Calculations on interstitial nitrogen in orthorhombic Cu7Ag intermetallic (No. 47) with r²SCAN yield a N binding energy (one added atom) of -1.72 eV, a change in cell volume induced by one extra nitrogen atom of 9.2 Å^3 and a M_tot(host cell + one N atom) − M_tot(host cell) of 0.00 μB.
Calculations on the (001) surface of tetragonal Y2Ge2O7 (No. 96) with r²SCAN yield a semilocal IP of 6.49 eV and an electron affinity (semilocal DFT) of 1.79 eV.
Calculations on orthorhombic GeTe3 (No. 25) with r²SCAN+rVV10 yield a mass density of 6.29 g/cc, a formation energy with respect to competing phases of 93 meV per atom, a cohesion energy of 2.83 eV/atom and a N(EF) of 0.35 per eV per atom.
With RPA on RPBE's orbitals, for r²SCAN+rVV10's lowest face, we obtain for orthorhombic titanium aluminum boride (Ti3AlB4) (No. 47) a γ_RPA of 1.92 J/m².
With the study of adsorption in HSE06+D4 (starting from r²SCAN's structures), we obtain for the (001) surface of tetragonal ordered Hf0.2Zr0.8C (No. 139) (remark: on one of two sides that nearly tie) a HSE06+D4 adsorption energy of hydrogen of -0.91 eV, an OH adsorption energy (HSE06+D4) of 0.28 eV and a hydrogen adsorption energy minus OH adsorption energy from HSE06 with the D4 dispersion correction of -1.19 eV.
Calculations on the (100) surface of orthorhombic ordered Mg0.5Zn0.5 (No. 51) with r²SCAN yield a work function of 3.98 eV.
With r²SCAN, we obtain for monoclinic lithium titanium sulfide (LiTi2S4) (No. 12) a magnetic moment of 0.00 μB/atom.
Calculations on tetragonal potassium nickel oxide (K4NiO4) (No. 137) with r²SCAN yield a cell volume per atom of 17.6 Å³/atom.
Calculations on the (100) surface of cubic neodymium iron phosphide (NdFe4P12) (No. 204) with BEEF-vdW, on RPBE's structures yield a ΔE_ads of H* (DFT, BEEF-vdW) of -0.49 eV, a BEEF-vdW adsorption energy of CO of -1.64 eV and a ΔΔE_ads(H − CO) from DFT with BEEF-vdW of 1.16 eV.
With r²SCAN+U, we obtain for olivine FeMgSiO4 a B0 of 135 GPa.
In the lab, V5Si3 (I4/mcm) shows a volume of 13.21 Å³/atom (diffraction). With r²SCAN, we obtain for tetragonal V5Si3 a cell volume per atom of 13.0 Å³/atom.
Calculations on orthorhombic holmium nickel silicide (Ho2Ni3Si5) (No. 72) with r²SCAN yield a cell volume per atom of 14.7 Å³/atom.
Calculations on the (001) surface of tetragonal ScPd2In4 intermetallic (No. 123) with r²SCAN yield a work function of 4.16 eV.
Experiment gives CaSiO3 (Pm-3m) a density of 4.25 g/cm³ (perovskite). With r²SCAN, we obtain for cubic CaSiO3 perovskite (No. 221) a mass density of 4.24 g/cc, a formation energy with respect to competing phases of 195 meV per atom and a cohesion energy of 6.14 eV/atom.
With r²SCAN, we obtain for the (101) surface of monoclinic barium tungsten nitride (Ba2W2N5) (No. 14) a specific surface energy of 0.72 J/m².
With r²SCAN, we obtain for the (100) surface of orthorhombic copper indium sulfide (Cu2InS3) (No. 43) a specific surface energy of 0.54 J/m².
Calculations on the (0001) surface of NaBeAs (P63/mmc) with r²SCAN+rVV10 yield a valence band maximum below the vacuum level of 1.89 eV.
Calculations on Sr2ScO3 (Immm) with r²SCAN (remark: with most of the surface rearranged) yield an elongation of the equilibrium morphology of 1.02, a particle flatness (Wulff model) of 1.03, a percentage area of the main crystallographic form in the equilibrium habit of 58 %, a weighted surface energy of the Wulff shape of 0.314 J/m² and a 5 nm particle formation energy of -2.871 eV/atom.
With r²SCAN, we obtain for Y3Mg2CrS8 (R-3m) a mass density of 3.19 g/cc, a formation energy with respect to competing phases of 60 meV per atom and a cohesion energy of 4.97 eV/atom.
With r²SCAN, we obtain for orthorhombic Y2PdGa intermetallic (No. 51) a mass density of 6.33 g/cc, a formation energy with respect to competing phases of 47 meV per atom, a cohesion energy of 4.59 eV/atom and a N(EF) of 0.73 per eV per atom.
Calculations on the (110) surface of tetragonal Zr4NiIr intermetallic (No. 97) with RPBE yield a RPBE adsorption energy of CO of -2.88 eV.
Measurements on Bi2Se3 (R-3m) find a volume of 28.38 Å³/atom (diffraction). With LDA, we obtain for rhombohedral bismuth selenide (Bi2Se3) (No. 166) a cell volume per atom of 27.2 Å³/atom.
With r²SCAN, we obtain for tetragonal Zr2Co2Zn intermetallic (No. 127) a largest atom-resolved magnetic moment of 1.18 μB, a saturation magnetization of 0.00 T, an unsigned degree of spin polarisation at EF of 0.00 % and an energy by which FM order is favored over the best competing order of -11 meV per magnetic atom.
With r²SCAN+U, we obtain for orthorhombic strontium cobalt tantalum oxide (Sr4CoTaO8) (No. 65) a mass density of 6.34 g/cc and a formation energy with respect to competing phases of -26 meV per atom.